First-principles data

According to PET-OMAD-S (machine-learned potential), ScGaN2 [Fd-3m] has an energy relative to the P4/mmm order of -53.32 meV/atom.
At the GGA-PBE level, MgTi11Si8 [No. 83] (biaxial ε_∥ = +1.6%, (001) plane) shows a volume of 15.7 Å³/atom.
When unstrained HfCl4 (P2/c) is measured, the volume is 27.35 Å³/atom (diffraction). According to PBE+D3(BJ), HfCl4 [No. 13] (+0.5% uniaxial strain parallel to [001]) has a volume of 27.0 Å³/atom.
According to PET-MAD-S 1.6+D3(BJ) (machine-learned potential), HfZrGeSiO8 [I-4] (+1.6% biaxial strain in the (001) plane) has a volume of 10.2 Å³/atom.
At the GGA-PBE level, ordered AlP0.5Sb0.5 [No. 160] (biaxial ε_∥ = -1.6%, (0001) plane) shows a volume of 24.8 Å³/atom.
At the rev-vdW-DF2 level, ordered PtS0.5Se0.5Te [No. 6] shows a volume of 21.9 Å³/atom.
At the PBE+D3(BJ) level, IrPtS2Te2 [No. 8] (+1.5% biaxial strain parallel to (001), zero out-of-plane strain) shows a density of states within about 0.2 eV of the Fermi level of 0.294 states/eV per atom, an energy relative to the unstrained cell of 4.948 meV/atom and a mean in-plane stress, positive in tension of 2.582 GPa.
According to LDA, CaPbNb2O6 [No. 99] has a density of states within about 0.2 eV of the Fermi level of 0.306 states/eV per atom.
According to r²SCAN, TaWO4 [No. 113] (-3% uniaxial strain parallel to [100]) has a lattice constant c of 5.720 Å, a density of 10.37 g/cm³, a mean distance to the nearest neighbour of 1.990 Å, a shortest distance from O to its first shell of neighbours of 1.936 Å, a longest distance from O to its first shell of neighbours of 2.103 Å and a mean transverse strain of 1.160 %.
According to GGA-PBEsol, ordered CuIn0.5Ga0.5O2 [No. 12] (remark: without LO-TO splitting) has a top optical phonon of 680 cm-1.
At the GGA-PBE level, Fe4Pt [R-3m] shows a computed band gap of 0.00 eV.
According to GGA-PBEsol, a sheet of VSnSe4 (uniaxial strain of +1% in the sheet plane, transverse to the shortest primitive vector) has a lattice constant a of 3.471 Å, a lattice constant b of 6.631 Å, a mean distance to the nearest neighbour of 2.527 Å, a height between the outermost atoms of 3.104 Å, a shortest distance from Se to its first shell of neighbours of 2.478 Å and a longest distance from Se to its first shell of neighbours of 2.731 Å.
At the PBE+U level, Na3Fe3TeO8 [No. 12] shows a volume of 12.6 Å³/atom.
At the GW (G0W0@PBE) level, ordered Hf0.25Zr0.75O2 [No. 115] shows a computed band gap of 5.65 eV.
According to GGA-PBE, ordered Hf0.5Ti0.5N [No. 123] has an elastic Debye temperature of 620.8 K.
According to optB88-vdW, bcc In has a density of states within about 0.2 eV of the Fermi level of 0.507 states/eV per atom, a mean Fermi velocity of 13.34 10⁵ m/s, an elastic constant C11 of 32.43 GPa, an elastic constant C12 of 32.32 GPa and an elastic constant C44 of 7.92 GPa.
At the CHGNet 0.3.0 (machine-learned potential) level, ordered W0.8Mo0.2N [No. 8] (external pressure of 4 GPa) shows a volume of 10.2 Å³/atom.
At the GGA-PBEsol level, Ca3AsPO8 [No. 160] (+3% uniaxial strain parallel to [11-20]) shows a volume of 12.2 Å³/atom.
According to GGA-PBE, ordered Cd0.5Zn0.5S0.5Se0.5 [No. 156] has a lattice constant a of 4.107 Å, a lattice constant c of 13.58 Å, a density of 4.835 g/cm³ and a mean distance to the nearest neighbour of 2.465 Å.
According to PET-OMat-S+D3(BJ) (machine-learned potential), YSc3AlN5 [Cm] (+1% biaxial strain in the (010) plane) has an energy relative to the unstrained cell of 2.432 meV/atom and a mean in-plane stress, positive in tension of 3.300 GPa.
At the HSE06+D3(BJ) level, α-KHF2 [No. 140] (+0.75% uniaxial strain parallel to [110]) shows a computed smallest direct gap of 9.351 eV.
At the GGA-PBEsol level, orthorhombic CaTiO3 shows a longest distance from Ca to its first shell of neighbours of 2.655 Å.
According to GGA-PBE, HfTaN2 [No. 164] (remark: without LO-TO splitting) has a top optical phonon of 479 cm-1.
At the GGA-PBE level, MgZn2O3 [No. 8] shows a hole mass (harmonic mean over directions) of 0.705 m_e.